HSE06 run on GeF₂ [Pnma, orthorhombic] finished: calculated smallest direct gap = 5.64 eV
r2SCAN run on RbAg4As2 [P63/mmc] finished: formation enthalpy = -0.14 eV atom⁻¹
r2SCAN+U run on Na₁₃Ni₇O₂₀ [P2/m, monoclinic] (remark: the magnetic order is undecided) finished: site magnetic moment (max.) = 1.02 μ_B, magnetization = 0.03 T, energetic preference for ferromagnetism over the lowest-lying alternative ordering = 0.0 meV per magnetic atom
r2SCAN+rVV10 run on AgYS₂ [R3̄m, rhombohedral], treated as non-magnetic finished: formation enthalpy = -1.54 eV atom⁻¹
rev-vdW-DF2 run on MgCl2·2H2O [C2/m] finished: volume per atom = 12.5 Å3/atom [expt.: volume = 12.65 Å³/atom (298 K, diffraction)]
r2SCAN+U run on Cs2MnVF6 [P4/mmm] finished: rigidity modulus = 37 GPa, tensile modulus = 95 GPa
HSE06 run on KNaO [P1̄, triclinic] finished: calculated bandgap = 3.06 eV
r2SCAN run on Li₃Al₂(PO₄)₃ [P1, triclinic] finished: volume per atom = 12.2 Å3/atom
r2SCAN+rVV10 run on TlIrTeBr2 [C2/m] finished: calculated smallest direct gap = 1.32 eV
r2SCAN run on Sr₂CaRhO₆ [P2₁/c, monoclinic] finished: mass per unit volume = 5.04 g cm⁻³, energy relative to the most stable decomposition products = -32 meV per atom, E_coh per atom = 5.05 eV atom⁻¹
r2SCAN run on Y₃Pd₄ [R3̄, rhombohedral] finished: mass per unit volume = 7.98 g cm⁻³, energy relative to the most stable decomposition products = -7 meV per atom, E_coh per atom = 5.04 eV atom⁻¹, N(EF) = 0.39 per eV per atom
r2SCAN run on LuNi₂As₂ [I4/mmm, tetragonal] finished: volume per atom = 15.4 Å3/atom
r2SCAN run on ZrCd₃ [Pm3̄m, cubic] finished: formation enthalpy = -0.14 eV atom⁻¹
r2SCAN+U+rVV10 run on TlFeCl₃ [C2/c, monoclinic] finished: formation enthalpy = -1.21 eV atom⁻¹
HSE06 run on CoAuSe₂Br₄ [C2/c, monoclinic] finished: calculated smallest direct gap = 1.66 eV
r2SCAN run on LiUOsO₆ [P3̄1c, trigonal] finished: formation enthalpy = -2.26 eV atom⁻¹
r2SCANh run on KLaAlF₇ [P2₁/c, monoclinic], treated as non-magnetic finished: formation enthalpy = -4.02 eV atom⁻¹
HSE06 run on TlUS₃ [R3̄, rhombohedral] finished: calculated smallest direct gap = 1.35 eV
r2SCAN run on Ca₂Ru(CN)₄ [P1̄, triclinic] (remark: the magnetic order is undecided) finished: site magnetic moment (max.) = 0.09 μ_B, magnetization = 0.00 T, absolute spin polarisation at the Fermi level = 44 %, energetic preference for ferromagnetism over the lowest-lying alternative ordering = 3 meV per magnetic atom
PBEsol+DMFT at 600 K run on Cu₃FePdO₈ [R3m, rhombohedral], double counting: following, kelvin: 600 finished: percentage of magnetic-ion-derived states at the poorer edge of the DMFT gap Eg, reported as 0 if Eg is zero or set by a wide band = 5 %
r2SCAN+U run on hexagonal FeInO₃ [P6₃/mmc, hexagonal] finished: calculated smallest direct gap = 2.02 eV
r2SCAN run on K3(B2H7)(B12H12) [P1], no spin finished: volume per atom = 10.7 Å3/atom
r2SCAN run on Hf₅Ir₃C [P6₃/mcm, hexagonal] finished: formation enthalpy = -0.90 eV atom⁻¹
PBEsol run on OsO₂ [P3̄1m, trigonal] finished: formation enthalpy = -0.95 eV atom⁻¹ [expt.: OsO2 (P42/mnm): formation enthalpy = -70.4 kcal/mol (298 K)]
DD-r2SCANH with spin-orbit coupling run on CaCdSi₂O₆ [C2/c, monoclinic] finished: calculated bandgap = 7.25 eV
r2SCAN run on Ra₃FeRuO₇ [I4mm, tetragonal] finished: calculated bandgap = 0.00 eV
r2SCAN, of the electrons alone, at long wavelengths run on BeP2O4F4 [I4122] finished: refractive index n = 1.213, birefringence δ = 0.027
r2SCAN run on ZrPtCu [Pnma, orthorhombic] finished: mass per unit volume = 11.72 g cm⁻³, energy relative to the most stable decomposition products = 129 meV per atom, E_coh per atom = 5.78 eV atom⁻¹, N(EF) = 0.43 per eV per atom
r2SCAN+rVV10 run on BaZnBi₂ [I4/mmm, tetragonal] finished: formation enthalpy = -0.62 eV atom⁻¹
HSE06 run on Ba₂MnTeO₆ [Fm3̄m, cubic] finished: decrease in HSE06 Eg on switching to the FM configuration = 0.27 eV, HSE06 band gap in the ferromagnetic state = 2.01 eV
r2SCAN run on Sr₂GaSbO₆ [C2/m, monoclinic] finished: mass per unit volume = 6.30 g cm⁻³, E_coh per atom = 5.07 eV atom⁻¹ [expt.: Sr2GaSbO6 (tetragonal, I4/m): density = 6.22 g/cm³]
r2SCANh run on BaInO₂Cl [P6̄m2, hexagonal] finished: formation enthalpy = -1.92 eV atom⁻¹